Compound, Symmetry, System, Theory, Remark, Result, experimental value
rhombohedral PbZnSSe, R3m, with the lattice vectors of HgZnSSe, r²SCAN, -, calculated band-gap energy 0.80 eV, -
PdCo3B2, Fmm2, -, r²SCAN, -, net magnetic moment μ 0.71 μB per atom, -
trigonal SrRu2O6, P-31m, -, r²SCAN, -, ΔE_f -1.62 eV/atom, -
triclinic CuFeBr2I2, P1, +1% (010) biaxial strain, HSE06, -, longest center-to-vertex distance in the Br coordination polyhedron 2.500 Å; strain component in the direction normal to (010) -0.475 %, -
Na2CrO4, R-3, -0.5% biaxial strain in the (0001) plane, LDA, -, strain energy E_s 0.204 meV atom⁻¹; mean biaxial stress (tension positive) -0.453 GPa, -
monoclinic LiC2O2, C2/m, -, BLYP+D3, -, mean atomic volume 11.1 Å^3/atom, -
Bi2Se3, P-3m1, -, HSE06+D3(BJ), -, mean atomic volume 27.9 Å^3/atom, Bi2Se3 (R-3m): volume = 28.38 Å³/atom (diffraction)
trigonal Cr5Si, P-3m1, -, r²SCAN, "doubtful: a missing or small moment may come from starting with too little spin, or none", ΔE_f 0.08 eV/atom, -
trigonal SbB7P6As2, P3m1, -, vdW-DF2, -, density of electronic states g(E) within roughly 0.4 eV on either side of the Fermi level 0.061 states/eV per atom, -
tetragonal GdPtPO, P4/nmm, -, r²SCAN, -, mean atomic volume 16.5 Å^3/atom, -
monoclinic MgBi2O4, C2/m, pressure: 4.5 GPa, HSE06, -, cell length a 10.89 Å; cell parameter along the b axis 3.237 Å; unit cell dimension c 6.367 Å; mass per unit volume 8.863 g/cm^3; average distance from each atom to its closest neighbor 2.127 Å; minimum distance from O to its nearest neighbors 2.024 Å, -
orthorhombic K2SnHfSe4, Imma, -, PET-OMat-S (machine-learned potential), -, mean atomic volume 28.6 Å^3/atom, -